Computed values

alpha-stannous selenide was studied in revPBE, where its bulk modulus equals 14 GPa. In the lab, SnSe (Pnma) shows a bulk modulus of 31 GPa (isothermal).
Within DFT-r2SCAN, Ce3Ga3Ge2O10S3 (space group P-62c, #190) is found to have a formation energy of -2.36 eV per atom.
cubic Laves phase lanthanum dialuminide (space group Fd-3m, #227) was studied in HSE06+D3, where its lattice constant a equals 7.979 Å. In experiments on it, a = 8.149 Å (powder XRD).
Within SCAN, α-Li2IrO3 (space group C2/m) is found to have a theoretical band gap of 0.28 eV. As measured, it has a band gap of 0.34 eV (optical conductivity onset).
Within MS2, demicheleite-(Cl) (bismuth thiochloride) (space group Pnma, #62) is found to have a formation energy of -0.70 eV per atom. Experimentally, BiSCl (Pnma) has a formation enthalpy of -207.5 kJ/mol (powder, 298 K, decomposition pressure measurements).
orthorhombic caesium lead bromide (space group Pnma, #62) was studied in RPBE (remark: of the electrons alone, at long wavelengths), where its refractive index equals 1.98 and its birefringence equals 0.00986.
orthorhombic strontium zirconium trioxide (space group Pnma, #62) (on the r2SCAN structure) was studied in LC-ωPBE, where its theoretical least direct gap equals 10.91 eV.
beta-plumbic oxide was studied in B3LYP, where its formation energy equals -0.80 eV per atom. As measured, PbO2 (P42/mnm) has a formation enthalpy of -277.4 kJ/mol (tetragonal, 298 K).